[HISS] tetragonal Mg₄Ag₃ (100) surface (I4/mmm, #139), 6.6 Å slab: calculated bandgap = 0.0 eV
[r²SCAN] orthorhombic CaMg₅Cu₂ (100) surface (Immm, #71), 10.2 Å slab (remark: doubtful): density of states N(E) averaged over approximately E_F ± 0.2 eV = 0.603 states/eV per atom
[HISS] orthorhombic SrCuO₂ (Cmcm, #63): density of states N(E) averaged over approximately E_F ± 0.2 eV = 0.123 states/eV per atom
[HISS] orthorhombic Ti₆Cu₄InPb₅ (Amm2, #38): calculated bandgap = 0.0 eV
[GGA-PBEsol] RuAgCuO4 (Imma), Ir substituting for Ru, 1 in 4 (remark: doubtful: it relaxed to a cell whose proportions differ from the given one's by over 8%): density of states N(E) averaged over approximately E_F ± 0.4 eV = 0.612 states/eV per atom, spin polarisation in the vicinity of the Fermi level = -0.66 %, M_tot per cell = 2.147 μB, maximum local spin moment = 0.525 μB
[HSE06+D3] orthorhombic silicon monoselenide (Cmc2₁, #36), isolated sheet, 1 ML (remark: doubtful): calculated bandgap = 0.9 eV
[HSE] tetragonal CaPt₃Si (I4mm, #107): lowest zone-center optical phonon frequency (negative if imaginary) = 96.75 cm^-1
[r²SCAN] trigonal HfTa₂Nb₃C₆ (P3m1, #156), N(C) center (site 5 of 6), 1 of 24 replaced: density of states N(E) averaged over approximately E_F ± 0.4 eV = 0.293 states/eV per atom
[r²SCAN] monoclinic sodium orthothioborate (C2/c, #15): a-axis lattice constant = 11.74 angstrom, b = 6.625 angstrom, c-axis length = 8.339 angstrom; vs lab value: a = 11.853, b = 6.664, c = 8.406 Å (on the paper's own axes)
[HSE06+D3(BJ)] monoclinic W₂S₃Te (C2/m, #12) (remark: doubtful: it includes the strain energy of another functional's geometry): heat of formation = -0.7 eV/atom
[r²SCAN+rVV10] orthorhombic Sr₅In₃ (Fmmm, #69), Cd(In) center (site 1 of 3), 1 of 12 replaced: density of states N(E) averaged over approximately E_F ± 0.4 eV = 1.001 states/eV per atom
[rMS-RPBEl] tetragonal FeZn₂ (I4/mmm, #139): density of states N(E) averaged over approximately E_F ± 0.2 eV = 0.369 states/eV per atom, average band velocity magnitude at E_F = 6.136 10⁵ m/s, spin polarisation in the vicinity of the Fermi level = -18.06 %, maximum local spin moment = 2.581 μB
[rVV10] NbS2 (R3m), sheet, 1 layer: energy of cleavage = 0.5 J/m^2
[MACE-MPA-0 (machine-learned potential)] cubic AgIn₂ (Fm3̄m, #225), neutral Oᵢ center, Ag-rich environment, 24 atoms per supercell: defect formation enthalpy ΔH_f = -1.4 eV
[HISS] monoclinic Ca₂MoO₅ (C2, #5): calculated largest eigenvalue gap in the neighborhood of the Fermi level = 5.326 eV, calculated energy gap between occupied and unoccupied states = 5.326 eV
[HSEsol] Ti3Cu2 (I4/mmm), (101) surface, 12.0 Å film (remark: doubtful: it includes the strain energy of another functional's geometry): γ_surf = 2.4 J/m^2
[GGA-PBEsol] hexagonal EuCdSn (101̄0) surface (P6₃mc, #186), 4.2 Å slab: γ_surf = 1.0 J/m^2
[GGA-PBEsol] orthorhombic SrZnGa₂ (Cmcm, #63): heat of formation = -0.3 eV/atom
[GGA-PBEsol] hexagonal TiNb₂Zn₆ (P6/mmm, #191), neutral Ti(Nb) center, simulation box of 27 atoms: density of states N(E) averaged over approximately E_F ± 0.4 eV = 0.654 states/eV per atom
[HSE] VIrGa, (10-10) film, about 12 Å thick (on the ordered crystal's own axes), with Si for the outermost Ga: calculated bandgap = 0.0 eV
[PBEsol+SOC] tetragonal CaFeNiAs₂ (100) surface (I4̄m2, #119), 4.0 Å slab (remark: not the ground state; doubtful: it includes the strain energy of another functional's geometry): γ_surf = 1.1 J/m^2
[OFR2] orthorhombic AgZn₄ (001) surface (Immm, #71), 6.8 Å slab: calculated bandgap = 0.0 eV
[r²SCAN] tetragonal RuZn₄ (110) surface (I4/m, #87), 4.4 Å slab: E_vac − E_F = 3.4 eV
[r²SCAN] trigonal HfTa₅N₆ (P3̄m1, #164), Sn(Hf) center, 1 of 4 replaced: density of states N(E) averaged over approximately E_F ± 0.4 eV = 0.293 states/eV per atom